Calculated properties

With SCAN, we obtain for Ta3W2 (space group R-3m) a near-Fermi-level density of states (DOS, window half-width ≈ 0.2 eV) of 0.832 states/eV per atom.
With PBEsol+U, we obtain for Ag2CoBr4 (space group I-42m) a theoretical band gap of 1.93 eV.
With r²SCAN+D3(BJ), we obtain for Y2InSbTe6 (space group Cm) an average of the 6 shortest interatomic distances from the Y site of 3.075 Å.
With r²SCAN, we obtain for Na5BrI4 (space group I4/mmm) an ε_s of 8.3.
With PBEsol, we obtain for K3SbS3 (space group R3m) a formation energy per atom of -0.94 eV per atom.
Calculations on GaPTe2Se2 (space group P1) with r²SCAN yield a volume per atom of 30.5 Å³/atom.
Calculations on ordered Sn0.5Ge0.2Si0.3 (space group R3m) (at 3 GPa) with PBEsol yield a near-Fermi-level density of states (DOS, window half-width ≈ 0.2 eV) of 0.198 states/eV per atom.
With r²SCAN, we obtain for TaCoCu4 (space group F-43m) (on the lattice of TaIrCu4) a theoretical band gap of 0.00 eV.
Calculations on ordered Mg0.5Zn0.5Te (space group Pmn21) with LDA yield a formation energy per atom of -0.52 eV per atom.
Calculations on K4GaI5 (space group I4) with r²SCAN yield a direction-averaged hole mass m_h (harmonic mean) of 1.218 m_0.
Calculations on Hg3PbS4 (space group P-43m) with LDA yield a polycrystalline transverse sound velocity of 0.847 km/s and a θ_D from the mean sound velocity of 95.89 K.
Calculations on YNi3ZnAl (space group P2/m) with PBEsol (remark: without LO-TO splitting) yield a highest-frequency Γ mode without LO–TO splitting of 393 cm^-1.
Calculations on MgGa2Te4 (space group I-4) with MS1 (remark: doubtful) yield a m_e* of 0.46 m_0.
With PBEsol, we obtain for MgMnPt2 (space group Pmmm) a near-Fermi-level density of states (DOS, window half-width ≈ 0.4 eV) of 0.395 states/eV per atom and a maximum site-projected spin moment of 3.860 Bohr magnetons.
Calculations on ordered Al0.5Ga1.5Se3 (space group Cm) with HSE06 yield a m_e* of 0.23 m_0.
Calculations on Ru3AlNi2 (space group P3m1) with PET-OMat-S (machine-learned potential) yield a formation energy per atom of -0.08 eV per atom.
Calculations on YAu3B2 (space group P6/mmm) with r²SCAN yield a formation energy per atom of 0.14 eV per atom.
Calculations on In2NP (space group P3m1) (-1.5% biaxial strain in the (0001) plane) with r²SCAN yield a volume per atom of 19.9 Å³/atom.
Calculations on NaTlSe2 (space group R-3m) with r²SCAN yield a m_e* of 0.33 m_0.
With PET-OMat-S+D3(BJ) (machine-learned potential), we obtain for BCl (space group P42/nmc) (at 1 GPa) a volume per atom of 19.9 Å³/atom. Measurements on BCl (P42/nmc) at ambient pressure find a volume of 22.29 Å³/atom (diffraction).
With HSEsol, we obtain for Sc2AgSn (space group Fm-3m) a near-Fermi-level density of states (DOS, window half-width ≈ 0.2 eV) of 0.673 states/eV per atom and a Fermi velocity averaged over the Fermi surface of 3.090 10⁵ m/s.
Calculations on AlGaS3 (space group Cc) with r²SCAN yield a volume per atom of 21.9 Å³/atom.
With HSE06+D3, we obtain for O (space group P3221) a theoretical direct band gap of 6.606 eV.
With LDA, we obtain for Au2Si (space group Cmcm) (remark: doubtful: it includes the strain energy of another functional's geometry) a total energy with respect to the Fm-3m structure of 67.30 meV atom⁻¹.